First-principles data

* B4N3P (Amm2): rVV10 (remark: doubtful) direction-averaged hole mass m_h (harmonic mean) 0.489 m_0
* MnBr2 (C2/m), +0.8% biaxial strain in the (001) plane: rVV10 calculated VBM–CBM gap 1.60 eV; vs experiment: MnBr2 (P-3m1): band gap = 4.4 eV (film, 1 layer, 1.7 K, scanning tunnelling spectroscopy)
* In4TeSeS2, sheet: HSE06@PBE calculated lowest direct bandgap 2.099 eV
* KSbS2 (#15), [001], [010] shear strain component = +1.12%: BLYP direction-averaged hole mass m_h (harmonic mean) 0.957 m_0
* LiAgCl2 (#166), ε_[0001] = -2%, uniaxial: PET-MAD-S 1.6 (machine-learned potential) elastic strain energy 0.962 meV per atom, uniaxial stress (tension positive) -0.798 GPa
* Hg5S4Te (I-4m2), +1% biaxial strain in the (100) plane: r2SCAN volume per atom 28.2 A^3/atom
* cubic perovskite PbHfO3, initialized in Pm-3m symmetry: PBE+rVV10L volume per atom 14.2 A^3/atom; vs experiment: PbHfO3 (Pbam): volume = 14.12 Å³/atom (diffraction)
* NiRu (#166): r2SCAN volume per atom 12.2 A^3/atom
* MoTe2, sheet, +3% uniaxial strain along a shortest lattice vector: PBE workfunction 4.70 eV
* MgCuO2 (#156): SevenNet-0 (machine-learned potential) modulus of rigidity (Hill average) 22.19 GPa, E_VRH 62.35 GPa, elastic stiffness constant C11 164.3 GPa, elastic stiffness constant C12 116.9 GPa, elastic stiffness constant C13 89.27 GPa, elastic stiffness constant C33 109.6 GPa
* Fe2GeS4 (#227), biaxially strained by +1.6% in the (001) plane: PBE density of states within about 0.4 eV of the Fermi energy 0.536 states/eV per atom
* B2O3 (#167), under biaxial strain of +3% in the (0001) plane, other dimensions fixed: r2SCAN electron effective mass 0.62 m_0
* M'-YTaO4 (P2/c), -1% biaxial strain in the (010) plane: PBEsol (remark: doubtful: the result may have an error that comes from the set-up or the analysis) electron effective mass 1.71 m_0
* InGaAl2O6 (#146), biaxially strained by +0.8% in the (0001) plane: PET-OMat-S (machine-learned potential) volume per atom 10.2 A^3/atom
* w-BN: LDA calculated VBM–CBM gap 4.92 eV; vs experiment: BN (phase not stated): band gap = 6.4 eV (300 K, indirect)
* Zn2SeTe (R3m), +2% uniaxial strain along [0001], other dimensions held: PBE0@PBE calculated lowest direct bandgap 1.999 eV; vs experiment: unstrained ZnSe0.5Te0.5 (alloy, F-43m): band gap = 2.3 eV